Computed values

DFT (r2SCAN) predicts that monoclinic lead silicide (Pb2Si3) in C2/m, #12 has a computed VBM–CBM gap of 0.00 eV. HSE06@PBE predicts that orthorhombic dicalcium germanide (-1.5% equibiaxial strain in (001), other strain components zero) has a computed lowest direct bandgap of 0.784 eV. SCAN predicts that trigonal tin silicide (Sn3Si5) in P3m1, #156 has a DOS within ~0.2 eV of EF of 0.041 states/eV per atom. DFT (PBEsol) gives tetragonal Fe5PtNi4 intermetallic in P4/mmm, #123 a length of lattice vector a of 2.543 Å, a unit-cell parameter c of 17.62 Å, a crystallographic density Dx of 10.33 g/cc, a nearest-neighbor distance averaged over all atoms of 2.489 Å, a minimum first-shell distance around Fe of 2.482 Å and a maximum distance from Fe to its first-shell neighbors of 2.659 Å. DFT (r2SCAN) predicts that rhombohedral tantalum tungsten carbide (Ta5W2C7) in R-3m, #166 (+2% strain along the [1-100] axis, no transverse cell relaxation) has a DOS within ~0.4 eV of EF of 0.351 states/eV per atom, an energy relative to the unstrained structure of 7.621 meV atom⁻¹ and a uniaxial normal stress (compression negative) of 10.89 GPa. DFT (PBEsol) predicts that ZrNb4C2N3 in R3m (-1.6% biaxial strain in the (0001) plane) has a strain component in the direction normal to (0001) of 1.560 %. PBEsol0 gives defect chalcopyrite CdAl2Te4 in I-4 a computed VBM–CBM gap of 2.94 eV. DFT (PBEsol) predicts that orthorhombic ZnB4Sn in Pmmm, #47 (pressurized to 16 GPa) has a maximum distance from Sn to its first-shell neighbors of 2.523 Å and a volume strain εV of -9.020 %. Tersoff (force field) gives zinc blende SiGe a structural energy difference relative to the I-4m2 form of 1.07 meV atom⁻¹. RPBE+D3 gives Au2Ga2SSe3 in P3m1 (remark: doubtful: it includes the strain energy of another functional's geometry) a formation energy per atom of -0.11 eV atom⁻¹. PET-OMat-S+D3(BJ) (machine-learned potential) predicts that orthorhombic bismuth(III) selenide in Pnma, #62 (-4.5% equibiaxial strain in (010), other strain components zero) has an energy relative to the unstrained structure of 38.59 meV atom⁻¹ and an average in-plane stress (σxx + σyy)/2 (tensile > 0) of -5.705 GPa. MACE-MPA-0+D3(BJ) (machine-learned potential) gives delafossite copper tantalum nitride a formation energy per atom of -0.62 eV atom⁻¹. DFT (PBEsol) gives Pt2PdSi in P21/m (on the lattice of Pt2GeSi) a nearest-neighbor distance averaged over all atoms of 2.449 Å and a mean distance between the palladium site and the 8 closest atoms of 2.712 Å. PBE+D3(BJ) gives Sn4S5Se3 in P3m1 (on the lattice of W4S5Se3) a nearest-neighbor distance averaged over all atoms of 2.578 Å and a mean distance between the tin site and the 6 closest atoms of 2.699 Å. LAK predicts that HfTiRu2O8 in P2/m has a computed VBM–CBM gap of 0.00 eV. DFT (LDA) predicts that hcp aluminum has a lowest Γ-point phonon frequency excluding acoustic modes (imaginary reported as negative) of 154.3 cm⁻¹. DFT (PBEsol) predicts that trigonal tungsten molybdenum chromium nitride (WMo2CrN4) in P3m1, #156 (-1.5% [0001] uniaxial strain) has a length of lattice vector a of 2.804 Å, a unit-cell parameter c of 10.96 Å, a crystallographic density Dx of 10.76 g/cc, a nearest-neighbor distance averaged over all atoms of 2.094 Å, a minimum first-shell distance around Cr of 2.028 Å and a maximum distance from Cr to its first-shell neighbors of 2.047 Å. DFT (PBE) predicts that tetragonal Hf2GeSiO8 in I-4, #82 has a formation energy per atom of -2.80 eV atom⁻¹. PBEsol+D3(BJ) predicts that corundum-type indium(III) oxide in R-3c, #167 has a volume per atom of 12.8 Å³/atom. Experiment gives it a volume of 12.61 Å³/atom (diffraction). DFT (r2SCAN) gives B20 iron monosilicide (+1.6% [111] uniaxial strain) a computed VBM–CBM gap of 0.31 eV. Experimentally, unstrained FeSi (B20 cubic chiral, P213) has a band gap of 0.06 eV (single crystal, electrical resistivity). DFT (r2SCAN) predicts that tetragonal calcium peroxide in I4/mmm, #139 has a length of lattice vector a of 3.268 Å, a unit-cell parameter c of 6.734 Å, a crystallographic density Dx of 3.327 g/cc and a nearest-neighbor distance averaged over all atoms of 1.806 Å. Experiment gives it a = 5.01 Å (C11, CaC2 type, face-centred tetragonal cell) and a density of 3.23 g/cm³. DFT (PBEsol) predicts that kyawthuite (bismuth antimonate) in C2/c, #15 has an average electron effective mass of 0.71 mₑ. PBE+D2 predicts that SbBN2 in P-62m has a DOS within ~0.4 eV of EF of 0.367 states/eV per atom. DFT (PBE) predicts that a sheet of MoS2 (remark: without LO-TO splitting) has a highest optical phonon frequency at Γ of 457 cm⁻¹. DFT (PBE) gives hexagonal tantalum molybdenum sulfide (TaMo3S8) in P-6m2, #187 (biaxially strained by +3% in the (0001) plane) a computed VBM–CBM gap of 0.00 eV. DFT (PBE) gives tetragonal strontium hafnium titanium oxide (Sr2HfTiO6) in P4/mmm, #123 a volume per atom of 13.2 Å³/atom. DFT (PBE) predicts that trigonal chromium selenide (Cr5Se8) in P-3m1, #164 (pressurized to 2 GPa) has a DOS within ~0.4 eV of EF of 0.452 states/eV per atom, a spin polarisation in the vicinity of the Fermi level of 67.54 % and a maximum spin magnetic moment on a single atom of 2.705 μ_B. PBE0 gives tetragonal barium scandium tantalum oxide (Ba2ScTaO6) in P4/mmm, #123 a computed lowest direct bandgap of 3.274 eV. Experimentally, Ba2ScTaO6 (Fm-3m) has a band gap of 4.66 eV (powder, diffuse reflectance). SevenNet-l3i5 (machine-learned potential) predicts that orthorhombic platinum gold germanide (PtAuGe2) in Pnnm, #58 (remark: without LO-TO splitting) has a highest optical phonon frequency at Γ of 212 cm⁻¹. DFT (LDA) predicts that monoclinic Y6InBN8 in C2/m, #12 has an average electron effective mass of 0.27 mₑ. DFT (PBE) gives trigonal Cd2BeS2Se in P3m1, #156 (remark: without LO-TO splitting) a highest optical phonon frequency at Γ of 589 cm⁻¹. DFT (LDA) gives wurtzite GaAs in P63mc (remark: without LO-TO splitting) a highest optical phonon frequency at Γ of 274 cm⁻¹. As measured, GaAs (P63mc) has a highest zone-centre phonon of 267 cm⁻¹ (nanostructure, Raman scattering at room temperature).